First-principles data

Calculations on Ba₂ZrTiO₆ (Fm-3m, cubic) with DFT-PBE yield a D_calc of 6.054 g/cc, an average distance from each atom to its closest neighbor of 2.195 Å, a lattice parameter along the a axis of 8.239 Å, an average distance from Zr to its 6 nearest neighbors of 2.120 Å and an average distance from Ti to its 6 nearest neighbors of 2.000 Å.
As measured, bulk Rb2SnCl6 (Fm-3m) has an optical gap of 4.42 eV (powder, diffuse reflectance). Calculations on a (111) slab of vacancy-ordered double perovskite rubidium hexachlorostannate (Fm-3m, cubic) (17.5 Å thick film) with DFT-PBEsol yield a calculated band-gap energy of 2.58 eV.